Calculated properties

HfNH [R-3m] by r²SCAN+rVV10 -> volume per atom 10.5 Å^3/atom
CsCuGeSe3 [Fddd] by HSE06 hybrid DFT -> volume per atom 36.6 Å^3/atom
TiZr3O4S4 [No. 99] by HSE06 hybrid DFT -> volume per atom 13.1 Å^3/atom
Sn2LiNaTe3 [No. 186] by r²SCANh -> volume per atom 30.1 Å^3/atom
Ga2In7CdON9 [No. 1] by r2SCAN meta-GGA -> volume per atom 14.7 Å^3/atom
InCd3KTe5 [No. 198] by HSE06 hybrid DFT -> volume per atom 42.4 Å^3/atom
ZnHg6Na [No. 121] by r²SCAN+rVV10 -> volume per atom 24.6 Å^3/atom
PdBe2 [Pnma] by r2SCAN meta-GGA -> volume per atom 10.2 Å^3/atom
Ta2N [No. 58] by r2SCAN meta-GGA -> volume per atom 13.2 Å^3/atom
Ge2Po2Te3 [No. 166] by r²SCAN+D4 -> volume per atom 31.2 Å^3/atom
Co5V3TiScLi3Ge5 [No. 44] by r²SCAN+rVV10 -> volume per atom 13.6 Å^3/atom
SnAl9Ni6Tb2 [No. 191] by r2SCAN meta-GGA -> volume per atom 15.3 Å^3/atom
Co23B6 [No. 225] by r2SCAN meta-GGA -> volume per atom 9.6 Å^3/atom [experiment: volume 9.87 Å³/atom (diffraction)]
VLi2O2F [No. 164] by r²SCAN+U -> volume per atom 8.7 Å^3/atom
Hg2S2O6 [No. 2] by rev-vdW-DF2 -> volume per atom 16.2 Å^3/atom
HgSbTeO6 [No. 149] by r²SCAN+rVV10 -> volume per atom 13.8 Å^3/atom
In2PtSe4 [No. 87] by r²SCAN+rVV10 -> volume per atom 26.0 Å^3/atom
Sc2S3 [No. 36] by HSEsol -> volume per atom 20.8 Å^3/atom
Bi4KRb3O12 [No. 123] by r2SCAN meta-GGA -> volume per atom 15.1 Å^3/atom
NaSbTe2 [R-3m] by r²SCAN+rVV10 -> volume per atom 31.1 Å^3/atom
RhTe [No. 129] by vdW-DF-cx -> volume per atom 22.7 Å^3/atom [experiment: RhTe (P63/mmc): volume 19.51 Å³/atom (diffraction)]
AuIn5S8 [F-43m] by r2SCAN meta-GGA -> volume per atom 22.9 Å^3/atom
AlInSi2O6 [No. 88] by r2SCAN meta-GGA -> volume per atom 15.3 Å^3/atom
ordered Cs2Te1.5S1.5 [No. 11] by r²SCAN+rVV10 -> volume per atom 37.4 Å^3/atom
MnBiSbO6 [No. 149] by r²SCAN+rVV10 -> volume per atom 12.5 Å^3/atom
YNdO3 [No. 62] by r2SCAN meta-GGA -> volume per atom 14.9 Å^3/atom
Sc3Cu2AgS6 [No. 157] by r2SCAN meta-GGA -> volume per atom 19.1 Å^3/atom
InLuCa2Te4 [No. 65] by r2SCAN meta-GGA -> volume per atom 32.8 Å^3/atom
InGaTe3Se2 [Cm] by r2SCAN meta-GGA -> volume per atom 33.7 Å^3/atom
corundum-type In2S3 by r²SCAN+rVV10 -> volume per atom 22.1 Å^3/atom [experiment: volume 21.83 Å³/atom (diffraction)]
InTlCs2Sb2 [No. 2], NSP calculation by r²SCAN+rVV10 -> volume per atom 38.9 Å^3/atom
V5Ge3 [No. 193] by r2SCAN meta-GGA -> volume per atom 14.3 Å^3/atom [experiment: volume 14.23 Å³/atom (diffraction)]